First-principles data

[PBE+D3] B1 KI: compressional wave velocity vp = 2.60 km s⁻¹, transverse speed of sound = 1.42 km s⁻¹, θ_Debye = 126 K [observed: longitudinal speed of sound 2.62 km/s (at 298 K), transverse speed of sound 1.387 km/s (rock salt, single crystal, 298 K, Hill average of single-crystal constants, ultrasonic pulse), Debye temperature 130.8 K (NaCl structure, from elastic constants, near 0 K)]
[vdW-DF2] CaF2-type CoSi2: compressional wave velocity vp = 6.42 km s⁻¹, transverse speed of sound = 3.20 km s⁻¹, θ_Debye = 442 K [observed: Debye temperature 510 K]
[DFT (LDA)] YNi2B2C in I4/mmm: compressional wave velocity vp = 7.10 km s⁻¹, transverse speed of sound = 3.60 km s⁻¹, θ_Debye = 547 K [observed: Debye temperature 533 K (single crystal, calorimetric, from 8 T normal-state data at 3.5-20 K, heat-pulse thermal relaxation calorimetry)]
[rev-vdW-DF2] KCl: compressional wave velocity vp = 4.06 km s⁻¹, transverse speed of sound = 2.29 km s⁻¹, θ_Debye = 232 K [observed: longitudinal speed of sound 3.92 km/s (298 K), transverse speed of sound 2.18 km/s (sylvite, isotropic polycrystalline average), Debye temperature 230 K (sylvite)]
[DFT (LDA)] Ba-I: compressional wave velocity vp = 2.11 km s⁻¹, transverse speed of sound = 1.24 km s⁻¹, θ_Debye = 103 K [observed: longitudinal speed of sound 2080 m/s (295 K), transverse speed of sound 1.16 km/s (295 K), Debye temperature 110 K (compiled low-temperature limit)]
[DFT (LDA)] MnGa4 in Im-3m: compressional wave velocity vp = 5.60 km s⁻¹, transverse speed of sound = 3.33 km s⁻¹, θ_Debye = 434 K [observed: Debye temperature 389 K (cubic PtHg4 type, calorimetric, relaxation calorimetry)]
[vdW-DF3-opt2] α-CaF2: compressional wave velocity vp = 6.64 km s⁻¹, transverse speed of sound = 3.61 km s⁻¹, θ_Debye = 501 K [observed: longitudinal speed of sound 6.68 km/s (fluorite), transverse speed of sound 3.64 km/s (isotropic average), Debye temperature 474 K (fluorite, calorimetric)]
[r2SCAN+D3] ε-FeSi in P2_13: compressional wave velocity vp = 8.58 km s⁻¹, transverse speed of sound = 5.15 km s⁻¹, θ_Debye = 773 K [observed: Debye temperature 690 K (from elastic constants, ultrasonic elastic constants)]
[DFT-r2SCAN] In4Se3 in Pnnm: compressional wave velocity vp = 2.93 km s⁻¹, transverse speed of sound = 1.68 km s⁻¹, θ_Debye = 180 K [observed: longitudinal speed of sound 3.15 km/s (polycrystal, ultrasonic measurement), transverse speed of sound 1.81 km/s (polycrystal, ultrasonic measurement), Debye temperature 198 K (from elastic constants, ultrasonic pulse-echo)]
[BLYP] zinc-blende GaAs in F-43m: compressional wave velocity vp = 4.57 km s⁻¹, transverse speed of sound = 2.80 km s⁻¹, θ_Debye = 313 K [observed: longitudinal speed of sound 5.24 km/s, transverse speed of sound 3.35 km/s (300 K), Debye temperature 360 K (effective value at 300 K)]
[rVV10] hexagonal Sc3In: compressional wave velocity vp = 5.12 km s⁻¹, transverse speed of sound = 2.95 km s⁻¹, θ_Debye = 342 K [observed: Debye temperature 343 K (from elastic constants, sound velocity)]
[MS2] rhombohedral B4C in R-3m: compressional wave velocity vp = 14.1 km s⁻¹, transverse speed of sound = 8.74 km s⁻¹, θ_Debye = 1472 K [observed: longitudinal speed of sound 14500 m/s (ceramic, sintered), transverse speed of sound 8.897 km/s (polycrystal, ultrasonic), Debye temperature 1370 K (calorimetric)]
[vdW-DF3-opt2] rhombohedral V2O3: compressional wave velocity vp = 8.75 km s⁻¹, transverse speed of sound = 4.73 km s⁻¹, θ_Debye = 736 K [observed: longitudinal speed of sound 7.517 km/s (α-Al2O3 type (trigonal), single crystal, 273 K, Hill average, ultrasonic pulse), transverse speed of sound 4.058 km/s (α-Al2O3 type (trigonal), single crystal, 273 K, Hill average, ultrasonic pulse), Debye temperature 580 K]
[r2SCAN+rVV10] C15 HfV2 in Fd-3m: compressional wave velocity vp = 4.18 km s⁻¹, transverse speed of sound = 1.83 km s⁻¹, θ_Debye = 241 K [observed: Debye temperature 187 K (Laves phase, calorimetric)]
[revPBE] rock salt AgBr: compressional wave velocity vp = 2.58 km s⁻¹, transverse speed of sound = 1.06 km s⁻¹, θ_Debye = 120 K [observed: longitudinal speed of sound 2.9 km/s, Debye temperature 144 K (298 K, calorimetric, room temperature fit)]
[r2SCAN+rVV10] GdMnO3 in Pnma: compressional wave velocity vp = 5.74 km s⁻¹, transverse speed of sound = 2.95 km s⁻¹, θ_Debye = 432 K [observed: Debye temperature 474 K (calorimetric, approximate, from low-temperature specific heat)]
[optB86b-vdW] rock salt EuS: compressional wave velocity vp = 4.27 km s⁻¹, transverse speed of sound = 2.59 km s⁻¹, θ_Debye = 287 K [observed: Debye temperature 204 K (calorimetric, specific heat)]
[optB86b-vdW] A15 V3Ga in Pm-3n: compressional wave velocity vp = 5.39 km s⁻¹, transverse speed of sound = 1.53 km s⁻¹, θ_Debye = 218 K [observed: Debye temperature 310 K (calorimetric, 0 K value, argon-quenched from 1250 °C)]
[DFT-r2SCAN] C15 RbBi2: compressional wave velocity vp = 2.44 km s⁻¹, transverse speed of sound = 1.15 km s⁻¹, θ_Debye = 115 K [observed: Debye temperature 127 K (single crystal, calorimetric, low-temperature specific heat)]
[AM05] Rh: compressional wave velocity vp = 6.49 km s⁻¹, transverse speed of sound = 3.73 km s⁻¹, θ_Debye = 517 K [observed: longitudinal speed of sound 6.194 km/s (298 K), transverse speed of sound 3465 m/s (polycrystal, 293 K), Debye temperature 480 K (low-temperature value)]
[PBE+D3] hexagonal ReB2: compressional wave velocity vp = 7.59 km s⁻¹, transverse speed of sound = 4.74 km s⁻¹, θ_Debye = 743 K [observed: Debye temperature 731 K (hexagonal ReB2 type, 295 K, from elastic constants, resonant ultrasound spectroscopy)]
[revPBE] Yb in Fm-3m: compressional wave velocity vp = 2.10 km s⁻¹, transverse speed of sound = 1.26 km s⁻¹, θ_Debye = 115 K [observed: Yb (fcc, Fm-3m): longitudinal speed of sound 1820 m/s; Yb (α, P63/mmc): Debye temperature 118 K (from elastic constants, value at 0 K)]
[optB86b-vdW] A15 V3Ir in Pm-3n: compressional wave velocity vp = 6.25 km s⁻¹, transverse speed of sound = 3.43 km s⁻¹, θ_Debye = 477 K [observed: Debye temperature 445 K (calorimetric, specific heat)]
[r2SCAN+rVV10] NiTa2O6 in P4_2/mnm: compressional wave velocity vp = 6.33 km s⁻¹, transverse speed of sound = 3.33 km s⁻¹, θ_Debye = 484 K
[RPBE] face-centered cubic Pb: compressional wave velocity vp = 2.17 km s⁻¹, transverse speed of sound = 0.997 km s⁻¹, θ_Debye = 103 K [observed: longitudinal speed of sound 2160 m/s, or 2.16 km/s (rolled), transverse speed of sound 700 m/s (293 K), Debye temperature 105 K (low-temperature value)]
[RPBE] CaWO4 in I4_1/a: compressional wave velocity vp = 4.17 km s⁻¹, transverse speed of sound = 2.21 km s⁻¹, θ_Debye = 302 K [observed: longitudinal speed of sound 4.616 km/s (tetragonal, 293 K, Hill average of measured adiabatic single-crystal elastic constants), transverse speed of sound 2.466 km/s (tetragonal, 293 K, Hill average of single-crystal elastic constants), Debye temperature 349.5 K (tetragonal, 293 K, from elastic constants, Hill average of single-crystal elastic constants)]
[DFT-PBEsol] Eu2O2(SO4) in C2/c: compressional wave velocity vp = 5.14 km s⁻¹, transverse speed of sound = 2.58 km s⁻¹, θ_Debye = 373 K [observed: Debye temperature 360 K (powder, calorimetric, common value for Y, La, Eu compounds, ±50 K)]
[BEEF-vdW] marcasite-type CrSb2: compressional wave velocity vp = 4.05 km s⁻¹, transverse speed of sound = 2.44 km s⁻¹, θ_Debye = 276 K [observed: Debye temperature 291.1 K (single crystal, calorimetric, T^3 fit of low-temperature heat capacity)]
[vdW-DF2] Fe2As in P4/nmm: compressional wave velocity vp = 3.86 km s⁻¹, transverse speed of sound = 1.81 km s⁻¹, θ_Debye = 241 K [observed: Debye temperature 296 K (polycrystal, calorimetric, low-temperature specific heat)]
[MS2] NbFeSb in F-43m: compressional wave velocity vp = 5.87 km s⁻¹, transverse speed of sound = 3.22 km s⁻¹, θ_Debye = 412 K [observed: Debye temperature 375 K (polycrystal, calorimetric, C/T vs T² fit below 11 K)]
[BLYP] YAuGe in P6_3mc: compressional wave velocity vp = 3.73 km s⁻¹, transverse speed of sound = 1.96 km s⁻¹, θ_Debye = 231 K [observed: Debye temperature 289 K (calorimetric, T^3 term of the low-temperature specific heat)]
[MS2] CrB-type NbB: compressional wave velocity vp = 8.57 km s⁻¹, transverse speed of sound = 5.27 km s⁻¹, θ_Debye = 770 K [observed: Debye temperature 566 K (calorimetric, traces of Nb3B2, low-temperature specific heat)]